Within rSCAN, rock-salt ZrN (space group Fm3̄m, cubic) is found to have a density of states within about 0.2 eV of the Fermi level of 0.323 states/eV per atom, a mean Fermi velocity of 10.49 10⁵ m/s, a shear modulus (Hill average) of 159.8 GPa, a Young's modulus (Hill average) of 399.5 GPa, an elastic constant C11 of 566.2 GPa and an elastic constant C12 of 116.0 GPa. In the lab, it shows a shear modulus of 153 GPa (rock salt, average shear modulus), a Young's modulus of 510 GPa (fcc), a C11 of 471 GPa (rock salt) and a C12 of 88 GPa (rock salt). Within DFT (PBE), a two-dimensional structure of Sc₂Ge₂Se₅ (+1% biaxial strain in its plane) (remark: doubtful) is found to have a hole mass (harmonic mean over directions) of 0.365 m_e. Within DFT (PBEsol), AgCs₃S (space group P6₃/mmc, hexagonal) (remark: without LO-TO splitting) is found to have a top optical phonon of 220 cm-1. Ni₂FeSe₄ (space group Fd3̄m, cubic) (on the lattice of FeNi2S4) was studied in DFT (LDA), where its density of states within about 0.4 eV of the Fermi level equals 0.404 states/eV per atom. Within DFT (PBEsol), HgSTe₄ (space group Pmmn, orthorhombic) (remark: without LO-TO splitting) is found to have a top optical phonon of 208 cm-1. MoWSe₄ (space group P6̄m2, hexagonal) (+1.6% biaxial strain in the (0001) plane) was studied in rev-vdW-DF2, where its lattice constant a equals 3.355 Å, its lattice constant c equals 12.96 Å, its density equals 7.827 g/cm³, its mean distance to the nearest neighbour equals 2.553 Å, its shortest distance from Se to its first shell of neighbours equals 2.551 Å and its longest distance from Se to its first shell of neighbours equals 2.556 Å. Within DFT (PBEsol), Rh3Pt (space group Imm2) (remark: doubtful) is found to have a density of 14.88 g/cm³. Within DFT (PBEsol), MgCd₄Se₂Te₃ (space group Imm2, orthorhombic) is found to have a volume of 31.6 Å³/atom. GeSiO₄ (space group F4̄3m, cubic) was studied in hybrid DFT (HSE06), where its calculated smallest direct gap equals 6.238 eV. Within revPBE, CuZr₃ (space group Pm3̄m, cubic) (-1.5% uniaxial strain along [111]) is found to have a volume of 20.4 Å³/atom. CdHgZnS3 (space group Imm2) was studied in DFT (PBEsol) (remark: without LO-TO splitting), where its top optical phonon equals 297 cm-1. Pt₄GeSi (space group P6̄m2, hexagonal) was studied in DFT (PBEsol), where its density of states within about 0.2 eV of the Fermi level equals 0.458 states/eV per atom. Within DFT (PBEsol), a sheet of AlSb (+0.75% uniaxial strain in its plane, at right angles to a shortest lattice vector) (remark: without LO-TO splitting) is found to have a top optical phonon of 317 cm-1. Within HSE06@PBE, Föppl-structure LiO (+0.5% uniaxial strain along [11-20]) is found to have a calculated smallest direct gap of 4.436 eV. Experiment gives unstrained LiO (P63/mmc) an optical gap of 3.0 eV (powder, 295 K, UV/Vis diffuse reflectance). Cu₂GeSnO₄ (space group P4mm, tetragonal) was studied in rev-vdW-DF2, where its density equals 5.639 g/cm³, its mean distance to the nearest neighbour equals 1.995 Å, its lattice constant a equals 3.782 Å, its lattice constant c equals 7.875 Å and its mean distance from the Ge site to its 4 nearest neighbours equals 2.131 Å. Within DFT (PBEsol), GeTaCSn (space group P3m1, trigonal) (at 3 GPa) is found to have a change in volume of -2.884 %. Within Tersoff (force field), GeSi₇ (space group Pmm2, orthorhombic) (remark: without LO-TO splitting) is found to have a top optical phonon of 531 cm-1. CdLiO₂ (space group R3̄m, rhombohedral) was studied in LAK, where its calculated band gap equals 0.00 eV. Within DFT (PBE), Li5HfP3 (space group C2/c) is found to have a shortest distance from Li to its first shell of neighbours of 2.517 Å and a longest distance from Li to its first shell of neighbours of 3.119 Å. Zn₂CuO₃ (space group I4̄m2, tetragonal) was studied in MACE-MPA-0 (machine-learned potential), where its energy of formation equals -1.19 eV/atom. Within PBE0@PBE, a two-dimensional structure of Sb₂STe₂ (+1.2% biaxial strain in its plane) is found to have an electron affinity of 3.99 eV. Within DFT (PBE), Al₂GaInO₆ (space group Cm, monoclinic) (+1.5% biaxial strain in the (100) plane) is found to have a volume of 11.3 Å³/atom. Within revPBE+D3(BJ), a two-dimensional structure of BiSb₅Se₃Te₆ (-0.75% uniaxial strain along a shortest lattice vector) is found to have a calculated smallest direct gap of 0.981 eV. Within EAM (force field), TaW3Ag (space group Cm) (+1% uniaxial strain along [001]) is found to have an energy relative to the unstrained cell of 1.561 meV/atom and a uniaxial stress, positive in tension of 2.917 GPa. Within WC, PbSnAs2 (space group P-6m2) (on the lattice of PbSnSb2) (remark: doubtful) is found to have a density of states within about 0.2 eV of the Fermi level of 0.391 states/eV per atom. SiC (space group Cm, monoclinic) was studied in DFT (r2SCAN), where its mean distance from the C site to its 4 nearest neighbours equals 1.771 Å. TiCsBr₃ (space group P6₃/mmc, hexagonal) (+1% biaxial strain in the (0001) plane) was studied in DFT (PBEsol) (remark: doubtful: the k-mesh, or the interpolation on it, may be too coarse), where its net moment equals 0.28 μB/atom. A two-dimensional structure of MoWS₄ (+1.5% biaxial strain in its plane) was studied in RPBE, where its calculated band gap equals 1.34 eV. Within HSE06+D3(BJ), Rb₆OBr₄ (space group R3̄c, rhombohedral) (on the lattice of Cs6OBr4) is found to have a calculated smallest direct gap of 2.575 eV. Within DFT (PBE), GaAlP₂ (space group P4̄m2, tetragonal) (remark: doubtful) is found to have a mean electron mass of 0.36 m_e. TiSrO₃ (space group Amm2, orthorhombic) (-2% biaxial strain in the (010) plane) was studied in MACE-MPA-0 (machine-learned potential), where its volume equals 12.0 Å³/atom. Experimentally, unstrained TiSrO3 (Pm-3m) has a volume of 11.91 Å³/atom (diffraction). InScN₂ (space group R3̄m, rhombohedral) (+3% uniaxial strain along [0001]) was studied in DFT (PBE) (remark: doubtful), where its mean electron mass equals 0.21 m_e.